Calculated properties

GGA-PBEsol gives Ti2WAl2 in C2/m (remark: without LO-TO splitting) a top zone-centre optical mode of 365 cm^-1.

GGA-PBEsol gives Sc2PdSb3 in P-4m2 (remark: without LO-TO splitting) a top zone-centre optical mode of 204 cm^-1.

PET-OMat-S (machine-learned potential) gives Lu3RhO in R-3c (remark: without LO-TO splitting) a top zone-centre optical mode of 348 cm^-1.

GGA-PBEsol gives SiC in P-3m1 (remark: without LO-TO splitting) a top zone-centre optical mode of 939 cm^-1. In experiments on SiC (3C (zinc blende), F-43m), the highest zone-centre phonon is 797.5 cm⁻¹ (292 K, FTIR reflectance).